Calculated properties

| crystal | symmetry | system | functional | remark | cell volume per atom [A^3/atom] | experiment |
|---|---|---|---|---|---|---|
| CuAu-ordered Ga2AsSb | - | - | SevenNet-l3i5 (machine-learned potential) | - | 26.6 | - |
| GaAlN2 | P3m1 | - | SevenNet-0+D3(BJ) (machine-learned potential) | - | 10.9 | - |
| L12 Pt3Ag | Pm-3m | - | r²SCAN | - | 15.6 | volume = 14.83 Å³/atom (diffraction) |
| WMoS4 | #187 | +0.75% (0001) biaxial strain | r2SCAN+rVV10 | - | 18.3 | - |
| CdZnSeTe | R3m | - | Stillinger-Weber (force field) | - | 28.1 | - |
| RuGe | Pm-3m | - | LDA | - | 13.2 | - |
| arsenic pentafluoride | #87 | +1.6% (001) biaxial strain | PBE+D3(BJ) | doubtful | 14.1 | unstrained AsF5 (P63/mmc): volume = 15.42 Å³/atom (diffraction) |
| Cu2ZnSnS4 | I-4 | +1.5% uniaxial strain along [100] | PBE | - | 20.5 | unstrained Cu2ZnSnS4 (I-4): volume = 20.02 Å³/atom (293 K, diffraction) |
| Cd2ZnSeTe2 | Imm2 | +2% biaxial strain in the (100) plane | PBE | - | 32.6 | - |
| monoclinic TiO | C2/m | - | PBE | - | 10.9 | volume = 10.80 Å³/atom (diffraction) |
| In3GaAs2Sb2 | #8 | - | r²SCAN | - | 30.2 | - |
| Ag4FeCo3O8 | #166 | - | PBE+U | - | 11.0 | - |
| galena (lead sulfide) | #225 | - | r²SCAN | - | 26.7 | volume = 26.15 Å³/atom (diffraction) |
| InAl7N8 | #156 | +1% (10-10) biaxial strain | MACE-MPA-0+D3(BJ) (machine-learned potential) | - | 11.1 | - |
| LiCoSc2 | #225 | - | SevenNet-0 (machine-learned potential) | - | 16.9 | - |
| tetradymite-type Sb2SeTe2 | - | - | r2SCAN+D4 | - | 31.1 | volume = 30.32 Å³/atom (302 K, diffraction) |